1. La2ThO3Te2 [P4/nmm]: r²SCAN bulk modulus 49 GPa
2. CsRbAgSeCl [Cmc21]: optB86b-vdW density 4.32 g/cm³, energy above competing phases 40 meV/atom
3. Y-Ga-Al compound YGa2Al [P-3m1], (0001) surface: r²SCAN surface energy 1.0 J/m2
4. CdIn32Sn8S31 [P1]: HSEsol net magnetic moment 0.0 μB/atom
5. Sc-Ni compound ScNi [Pm-3m], (110) surface, NSP calculation: r²SCAN surface energy 1.4 J/m2
6. sodium metagermanate (Na2GeO3) [Cmc2_1]: r²SCAN bulk modulus 61 GPa
7. Sn3WTe5 (tin tungsten telluride) [Pc]: the study of doping limits (r²SCAN+rVV10, against HSE06's band edges) n-type doping limit below the conduction-band bottom 0.46 eV
8. Ti3PtAu2BN2 [P-3m1]: r²SCAN formation energy -1.2 eV/atom
9. Sc3Zr4N8 [C2/m], (221) surface: r²SCAN work function 2.9 eV
10. sodalite-type Na4Ga3Ge3O12(BH4): r²SCAN shear modulus 21 GPa, Young's modulus 56 GPa
11. CaGaSiN3 [Pmc2_1]: r²SCAN volume 12 Å³/atom
12. Hf2WB6 [R-3m]: r²SCAN bulk modulus 280 GPa
13. CsLi2TlTiO4 [P-1]: r²SCAN+rVV10 formation energy -2.2 eV/atom
14. Ni(NO3)2 [P-3], (0001) surface: r²SCAN+U+rVV10 ionization energy 7.4 eV
15. Y2NiSi3 [C2221]: r²SCAN net magnetic moment 0.0 μB/atom
16. Pd-Cu compound PdCu3 [I4/mmm]: r²SCAN density 9.95 g/cm³, energy above competing phases 12 meV/atom, cohesive energy 4.04 eV/atom, states at Fermi level 0.31 per eV per atom
17. AgInSeS [I2_12_12_1]: r²SCAN+rVV10, harmonic lowest optical phonon at Γ (negative if imaginary) by r2SCAN 4 cm⁻¹, highest phonon at Γ without the LO shift by r2SCAN 314 cm⁻¹, lowest phonon among the waves that double the cell (negative if imaginary) by r2SCAN 19 cm⁻¹, most imaginary phonon (negative, or 0 if there is none) by r2SCAN 0 cm⁻¹, top of the phonon spectrum by r2SCAN 331 cm⁻¹, mean phonon frequency by r2SCAN 148 cm⁻¹
18. KPt4Si4 (potassium platinum silicide) [I422]: r²SCAN formation energy -0.8 eV/atom
19. Y3Pd4 [R-3], elements: metals: r²SCAN energy of the cheapest swap of two unlike atoms 1.85 eV
20. AuHf7O16 [P1]: r²SCAN volume 11 Å³/atom
21. Tm-Ru-Sn compound Tm2Ru2Sn [P4/mbm], (201) surface: RPBE adsorption energy of N by RPBE -1.04 eV
22. Nb-Co-Pt-Al compound Nb20Co3Pt6Al [P2/m]: r²SCAN energy above competing phases 33 meV/atom, states at Fermi level 0.83 per eV per atom
23. Ce7Y2Pt2Pa2O24 [Immm]: r²SCAN+U theoretical least direct gap 1.39 eV
24. titanium(III) bromide (TiBr3) [Fddd]: rev-vdW-DF2 (remark: the magnetic order is undecided) net magnetic moment 0.2 μB/atom
25. YAg8Mn7F48 (yttrium silver manganese fluoride) [P1]: r²SCAN+U formation energy -2.2 eV/atom
26. MAX-phase chromium aluminium carbide: GGA-PBEsol theoretical band gap 0.0 eV; vs lab value: band gap = 0 eV (a metal, no gap)
27. Ca2RuN2 (calcium ruthenium nitride) [I4/mmm]: r²SCAN shear modulus 38 GPa, Young's modulus 99 GPa
28. BaY2Hf4Se12 (barium yttrium hafnium selenide) [C2/m]: r²SCAN+rVV10 net magnetic moment 0.0 μB/atom
29. ZrPtGe (zirconium platinum germanide) [Pnma], (101) surface: r²SCAN surface energy 1.9 J/m2
30. Ca3C18F2 [Cm]: r²SCAN+rVV10 density 2.66 g/cm³, energy above competing phases 70 meV/atom, cohesive energy 6.95 eV/atom, states at Fermi level 0.20 per eV per atom
31. NbO(AsO4) [P4/n], (001) surface: r²SCAN+rVV10 ionization energy 9.3 eV
32. GaVI3 (gallium vanadium iodide) [Cmcm]: r²SCAN+rVV10 density-of-states mass of the electrons 2.14 mₑ, density-of-states mass of the holes 1.68 mₑ, electrons' least distance to the next band, among the states near their edge 0.19 eV, electron mass in the lightest direction 0.84 mₑ, electron mass in the heaviest direction 4.12 mₑ, distance from the electrons' edge to the other spin's 0.63 eV